CGeTi2 MAX phase, at 9 GPa | MACE-MPA-0 (machine-learned potential) | volume per atom: 13 Å3/atom
gamma-TiAl [P4/mmm], -3% biaxial strain in the (001) plane | EAM (force field) | volume per atom: 16 Å3/atom
Ga2LiPt [Fm-3m, No. 225] | PET-OMAD-S (machine-learned potential) | volume per atom: 14 Å3/atom; vs observed: volume = 13.87 Å³/atom (diffraction)
Hf2TiC3 [P-3m1] | LDA | volume per atom: 11 Å3/atom
CsCl-type RuZr | PBE | volume per atom: 18 Å3/atom; vs observed: volume = 17.21 Å³/atom (diffraction)
ordered SnTe0.75Se0.25 [Pm-3m, No. 221] | PBEsol | volume per atom: 30 Å3/atom
magnesite (CMgO3) | PBEsol | volume per atom: 9 Å3/atom; vs observed: volume = 9.31 Å³/atom (diffraction)
A15 IrNb3 | SevenNet-l3i5 (machine-learned potential) | volume per atom: 17 Å3/atom; vs observed: volume = 16.89 Å³/atom (diffraction)
B2 RuSc | r2SCAN | volume per atom: 16 Å3/atom; vs observed: volume = 16.43 Å³/atom (diffraction)
CaPd2Si2 [I4/mmm, No. 139] | PBE | volume per atom: 18 Å3/atom
Zr [Fm-3m, No. 225] | PBEsol | volume per atom: 22 Å3/atom; vs observed: Zr (Im-3m): volume = 23.72 Å³/atom (diffraction)
IrMoPtW [Pmm2, No. 25] | PBE | volume per atom: 15 Å3/atom